YScCu [P-62m] was studied in r²SCAN, where its rigidity modulus equals 24.0 GPa, its elastic modulus (E) equals 64.5 GPa, its Poisson's ratio (μ) equals 0.34, its crystallographic density Dx equals 4.90 g/cm³, its inverse volume compressibility equals 68.1 GPa and its universal elastic anisotropy index equals 3.6. Ti4CrSb2 [I4/mcm] was studied in r²SCAN, where its rigidity modulus equals 55.3 GPa, its elastic modulus (E) equals 134 GPa, its Poisson's ratio (μ) equals 0.21, its crystallographic density Dx equals 6.04 g/cm³, its inverse volume compressibility equals 77.2 GPa and its universal elastic anisotropy index equals 0.13. Within r²SCAN, Mg2GaTaN4 [Pmn21] is found to have a rigidity modulus of 68.7 GPa, an elastic modulus (E) of 179 GPa, a Poisson's ratio (μ) of 0.30, a crystallographic density Dx of 5.84 g/cm³, an inverse volume compressibility of 148 GPa and a universal elastic anisotropy index of 0.12. Ca5NbN5 [Cm] was studied in r²SCAN, where its rigidity modulus equals 42.2 GPa, its elastic modulus (E) equals 110 GPa, its Poisson's ratio (μ) equals 0.30, its crystallographic density Dx equals 3.36 g/cm³, its inverse volume compressibility equals 92.4 GPa and its universal elastic anisotropy index equals 0.41. Within r²SCAN, Sc3Se2S [Immm] is found to have a rigidity modulus of 49.6 GPa, an elastic modulus (E) of 126 GPa, a Poisson's ratio (μ) of 0.27, a crystallographic density Dx of 4.60 g/cm³, an inverse volume compressibility of 89.6 GPa and a universal elastic anisotropy index of 0.99. Co5MnS8 [F-43m] was studied in r²SCAN, where its rigidity modulus equals 56.5 GPa, its elastic modulus (E) equals 144 GPa, its Poisson's ratio (μ) equals 0.27, its crystallographic density Dx equals 4.63 g/cm³, its inverse volume compressibility equals 106 GPa and its universal elastic anisotropy index equals 0.08. C12H14N4O3 [P-1] was studied in r2SCAN+rVV10, where its rigidity modulus equals 4.9 GPa, its elastic modulus (E) equals 12.9 GPa, its Poisson's ratio (μ) equals 0.33, its crystallographic density Dx equals 1.46 g/cm³, its inverse volume compressibility equals 12.1 GPa and its universal elastic anisotropy index equals 2.7. TaFe2 [P63/mmc] was studied in r²SCAN, where its rigidity modulus equals 103 GPa, its elastic modulus (E) equals 263 GPa, its Poisson's ratio (μ) equals 0.27, its crystallographic density Dx equals 12 g/cm³, its inverse volume compressibility equals 194 GPa and its universal elastic anisotropy index equals 0.17. Experiment gives it a Young's modulus of 282 GPa (nanoindentation). Within r2SCAN+rVV10, Rb4Ca3Br10 [I4/mmm] is found to have a rigidity modulus of 9.6 GPa, an elastic modulus (E) of 25.0 GPa, a Poisson's ratio (μ) of 0.30, a crystallographic density Dx of 3.38 g/cm³, an inverse volume compressibility of 20.7 GPa and a universal elastic anisotropy index of 2.1. V4Mn5Ga [P4/mmm] was studied in r²SCAN, where its rigidity modulus equals 81.6 GPa, its elastic modulus (E) equals 190 GPa, its Poisson's ratio (μ) equals 0.17, its crystallographic density Dx equals 6.65 g/cm³, its inverse volume compressibility equals 93.4 GPa and its universal elastic anisotropy index equals 0.18. MgTaCoIr [F-43m] was studied in r²SCAN, where its rigidity modulus equals 98.7 GPa, its elastic modulus (E) equals 254 GPa, its Poisson's ratio (μ) equals 0.29, its crystallographic density Dx equals 12.9 g/cm³, its inverse volume compressibility equals 198 GPa and its universal elastic anisotropy index equals 0.43. YRuZn4 [F-43m] was studied in r²SCAN, where its rigidity modulus equals 63.9 GPa, its elastic modulus (E) equals 163 GPa, its Poisson's ratio (μ) equals 0.28, its crystallographic density Dx equals 8.11 g/cm³, its inverse volume compressibility equals 122 GPa and its universal elastic anisotropy index equals 0.00.